Simulation summary

DFT (PBE) run on TaNbO2Se2, freestanding sheet finished: vacuum work function = 5.94 eV
DFT (PBE) run on Rb2Cr2O7 (rubidium chromium oxide) (C2/c), uniaxial strain ∥ [010]: +3% finished: calculated smallest direct gap = 2.748 eV
GW (G0W0 from PBE) run on TaO2F (P4/mmm), +1.5% uniaxial strain along [110] finished: calculated smallest direct gap = 3.813 eV; vs experiment: unstrained TaO2F (Pm-3m): optical gap 4.1 eV (powder, diffuse reflectance)
RPBE+D4 run on Mg2ZnO3 (P-3m1), -2.4% uniaxial strain along [0001] finished: calculated energy gap = 3.26 eV
PBE0@PBE run on WMoS4 (P-6m2), +2.4% uniaxial strain along [11-20] finished: calculated energy gap = 1.92 eV; vs experiment: unstrained WMoS4 (alloy, P63/mmc): band gap 1.4 eV (photoluminescence at ambient conditions)
DFT (r2SCAN) run on Mn2PBr (R3m) (remark: not the ground state) finished: magnetic moment = 2.39 Bohr magnetons per atom
DFT (PBE) run on In4Ga3Sb7 (indium gallium antimonide) (R3m) finished: E_f = -0.12 eV atom⁻¹
DFT (PBE) run on LiHgB2C2 (P-3m1) finished: calculated energy gap = 0.00 eV